Computed values

At the PET-OMAD-S (machine-learned potential) level, InB3P4 in I-42m (remark: without LO-TO splitting) shows a maximum zone-center phonon frequency (no LO-TO splitting) of 731 cm-1. At the DFT (r2SCAN) level, trigonal MoTaCN in P3m1, #156 shows a ρ(300 K) of 33.7 μΩ-cm. According to DFT (PBEsol), Cu2O in Pn-3m (at 4 GPa) has a cell volume per atom of 12.3 Å3/atom. Measurements on Cu2O (Pn-3m) at ambient pressure find a volume of 12.96 Å³/atom (diffraction). At the GFN1-xTB (tight binding) level, rocksalt TiN in Fm-3m, #225 (+1.2% uniaxial strain along [001]) shows a strain energy per atom of 1.280 meV per atom and a longitudinal stress in uniaxial tension (+) or compression (−) of 3.012 GPa.